Cu4In4S4Se3Te in P1
functional: HSE06
volume: 23.8 Å³/atom

Hf2S2SnTe6Ti in P2/m
functional: r2SCAN+D3(BJ)
volume: 29.0 Å³/atom

Bi8Ni3PdPt4 in P-3m1
functional: PBEsol
volume: 21.2 Å³/atom

ordered Mg0.5Cd0.5B2 in Pmmm
functional: OFR2
volume: 10.3 Å³/atom

Cd3Mg4MnS4Te4 in Cm
functional: SevenNet-0 (machine-learned potential)
volume: 28.9 Å³/atom

HgMg5O6 in C2/m
functional: r2SCAN+D3(BJ)
volume: 10.1 Å³/atom

Sr3Ca3HfO8 in C2/m
functional: PBEsol
volume: 15.7 Å³/atom

AlCdIrSn in Cmc21
functional: r2SCAN
volume: 19.0 Å³/atom

In4Au8BiSb3 in Fmm2
functional: PBEsol
volume: 22.7 Å³/atom

Cl6RbV in C2/m
functional: PET-OMat-S (machine-learned potential)
remark: doubtful: it relaxed to a cell whose proportions differ from the given one's by over 8%
volume: 32.2 Å³/atom

BeHg9Mg2S6Te6 in Cm
functional: HSE06
volume: 29.0 Å³/atom

Ba2CuZn in P63/mmc
functional: PET-OMat-S (machine-learned potential)
volume: 38.7 Å³/atom

Al5As2PSb2 in Cm
functional: PET-MAD-S 1.6 (machine-learned potential)
volume: 24.9 Å³/atom

CdZnS2 in P3m1
functional: PBEsol
volume: 21.9 Å³/atom

B3BrCl2O9Sn6 in R3
functional: LAK
volume: 19.5 Å³/atom

AgNaPbSe2 in P2/c
functional: PBEsol
volume: 26.6 Å³/atom

TiNbGe in P4/nmm
functional: PBEsol
volume: 16.0 Å³/atom

MgN2Zn2 in P-3m1
functional: PET-OMat-S (machine-learned potential)
volume: 11.2 Å³/atom

As3Ga5NP in Cm
functional: PET-OMat-S+D3(BJ) (machine-learned potential)
volume: 19.6 Å³/atom

Cs3La3S5Te in Cm
functional: r2SCAN
volume: 34.6 Å³/atom

Ag2AuPd5 in Cmmm
functional: PET-MAD-S 1.6 (machine-learned potential)
volume: 15.8 Å³/atom

Ni2AuIn in Fm-3m
functional: MACE-MPA-0 (machine-learned potential)
volume: 14.8 Å³/atom

As3PSc2Ti6 in Amm2
functional: PET-OMAD-S (machine-learned potential)
volume: 16.1 Å³/atom

Ti2Ta2CoRu3Al8 in Fmm2
functional: PET-OMat-S (machine-learned potential)
volume: 15.6 Å³/atom

Co3FeMo in P1
functional: CHGNet 0.3.0 (machine-learned potential)
volume: 11.7 Å³/atom

AuC2K in C2/m
functional: HSE06
volume: 24.4 Å³/atom

AgLaO2 in R-3m
functional: PBEsol
volume: 18.9 Å³/atom

ordered Mg0.5Zn0.5S in Pnma
functional: r2SCAN+D3(BJ)
volume: 19.6 Å³/atom

erbium in P63/mmc
functional: r2SCAN
remark: doubtful
volume: 32.6 Å³/atom
experimental value: volume 30.50 Å³/atom (43 K, diffraction)

Fe5Ni6Ge in Immm
functional: SevenNet-l3i5 (machine-learned potential)
volume: 11.6 Å³/atom

Co5Ga6 in Immm
functional: MACE-MPA-0 (machine-learned potential)
volume: 12.7 Å³/atom

Co4Ni4TiZn4Zr3 in I-42m
functional: r2SCAN
volume: 13.2 Å³/atom